Formula  Symmetry  System  Theory  Result  expt.
orthorhombic Al2NiIrMo12  Pmm2  -  DFT-r2SCAN  a 4.923 angstrom; unit cell dimension b 4.931 angstrom; unit cell dimension c 9.891 angstrom  -
tetragonal Al3Ru4B2  P4/mmm  -  DFT-r2SCAN  a 8.481 angstrom; unit cell dimension c 2.928 angstrom  -
tetragonal Sn4GeSe5  I4  Sb at the Ge position (Sb(Ge)), substituted fraction x = 1/4  DFT-r2SCAN  a 9.435 angstrom; unit cell dimension c 6.033 angstrom; mean distance between the dopant and its 5 nearest neighbours 2.906 angstrom; relative change in volume per atom 0.204 %  -
orthorhombic HfCuTlSe3  Cmcm  -  DFT-r2SCAN  a 3.849 angstrom; unit cell dimension b 14.69 angstrom; unit cell dimension c 10.15 angstrom  a = 3.831, b = 14.409, c = 10.124 Å (single crystal, single-crystal X-ray diffraction, on the paper's own axes)